First-principles data

lithium metal (Im3̄m), external pressure of 1 GPa by DFT-PBEsol -> volume 18.8 Å³ per atom [lab value: Li (Im-3m) at ambient pressure: volume 21.61 Å³/atom (293 K, diffraction)]
delafossite copper indium oxide (R3̄m), external pressure of 3 GPa by DFT-PBEsol -> volume 13.4 Å³ per atom [lab value: CuInO2 (R-3m) at ambient pressure: volume 13.60 Å³/atom (diffraction)]
AlB2-type NbB2 (P6/mmm) by DFT-r2SCAN -> volume 9.2 Å³ per atom
lutetium dihydride (Fm3̄m), fixed LaH₂ cell by DFT-r2SCAN -> bulk modulus 13 GPa
zinc-blende GaP (F-43m), +0.8% biaxial strain in the (001) plane by DFT-r2SCAN -> calculated smallest direct gap 2.196 eV [lab value: unstrained GaP (F-43m): smallest direct gap 2.77 eV (298 K, spectroscopic ellipsometry)]
Al₂GaN₃ (P3m1) by DFT-PBE -> volume 11.0 Å³ per atom
A-type lanthana, external pressure of 6 GPa by PET-OMAD-S (machine-learned potential) (remark: doubtful: it relaxed to a cell whose proportions differ from the given one's by over 8%) -> volume 15.1 Å³ per atom [lab value: La2O3 (Ia-3) at ambient pressure: volume 18.62 Å³/atom (diffraction)]
AsGa₂N (P4̄m2) by DFT-PBEsol -> shear modulus (Hill average) 49.67 GPa, Young's modulus (Hill average) 128.8 GPa, highest zone-centre vibration of the computed cell 457.2 cm⁻¹, energy of mixing from GaAs and GaN in the F-43m structure 321.5 meV/atom, Poisson's ratio (Hill average) 0.297, longitudinal speed of sound in a polycrystal 5.454 km/s